When a (001) slab of B1 sodium fluoride (4.7 Å thick layer) is calculated with rSCAN, the electron affinity is 0.9 eV.
We ran RPBE on epsilon-dititanium nitride in P4₂/mnm, #136 and found that its density of states within about 0.2 eV of the Fermi level is 0.513 states/eV per atom.
We ran PBE+D3(BJ) on the (10-10) surface of LuF3 in P-3m1 (13.2 Å film) and found that its ionization energy is 8.9 eV.
When trigonal ordered In₀.₅Al₀.₅As₀.₅Sb₀.₅ in P3m1, #156 is calculated with r²SCAN, the lattice constant a is 4.327 Å and the lattice constant c is 21.38 Å.
We ran PBE+D3(BJ) on a neutral vacant S site in hexagonal TaSSe in P6₃mc, #186 (calculated in a cell of 24 atoms) and found that its mean outward shift of the defect site's first shell of neighbours is 0.213 Å and its largest shift of a host atom is 0.402 Å.
We ran GGA-PBEsol on the (001) surface of InGaS3 in C2/m (7.0 Å film) (remark: doubtful: a label or description may not fit the structure that was computed) and found that its computed smallest direct gap is 1.388 eV. Measurements on bulk InGaS3 (P61) find a band gap of 2.73 eV (imaging spectroscopic ellipsometry).
When a nanosheet of trigonal ZrAsBr in P3m1, #156 (thickness of 3 layers) is calculated with PBE+D3(BJ), the computed smallest direct gap is 0.458 eV.
We ran r²SCAN+D3(BJ) on a neutral vacant Te site (site 4 of 5) in monoclinic Sb₆SeTe₈ in Cm, #8 (calculated in a cell of 30 atoms) and found that its computed widest gap near the Fermi level is 0.305 eV and its computed gap between filled and empty levels is 0.305 eV.